compound, symmetry, case, method, remark, result, measured
Mo2Mn, I4/mmm, on the lattice of Nb2Mn, r2SCAN, -, density of states within about 0.2 eV of the Fermi energy 0.953 states/eV per atom; avg. Fermi velocity vF 3.407 10⁵ m/s; spin polarization ratio near the Fermi energy 32.36 %; maximum atom-resolved spin moment 3.521 Bohr magnetons, -
Ir2ZnAl, "P4_2/mmc, no. 131", -, r2SCAN, doubtful, density of states within about 0.4 eV of the Fermi energy 0.246 states/eV per atom, -
PdO2F5, "P1, no. 1", uniaxial strain ∥ [001]: -1.2%, r²SCAN+D3(BJ), -, volume 12.2 A^3/atom, -
BeAs2, "C2/c, no. 15", pressurized to 4 GPa, HSE06, -, calculated electronic band gap 1.01 eV, -
C12H12O4, C2/m, at 3 GPa, PET-OMat-S+D3(BJ) (machine-learned potential), -, volume 7.6 A^3/atom, "C12H12O4 (C2/m) at ambient pressure: volume 9.20 Å³/atom (293 K, diffraction)"
MoZrSe3Te, Pm, -, LDA, -, density of states within about 0.2 eV of the Fermi energy 0.664 states/eV per atom, -
VPtGa, "Cmcm, no. 63", -, r2SCAN, doubtful: it includes the strain energy of another functional's geometry, ΔHf -0.62 eV/atom, -
zinc gallium selenide (ZnGa2Se4), "Fd-3m, no. 227", "-4.5% [110] uniaxial strain, lateral dimensions fixed", HSE06, -, calculated electronic band gap 1.13 eV, "unstrained ZnGa2Se4 (phase not stated): band gap 2.2 eV (298 K, approximate; structure uncertain)"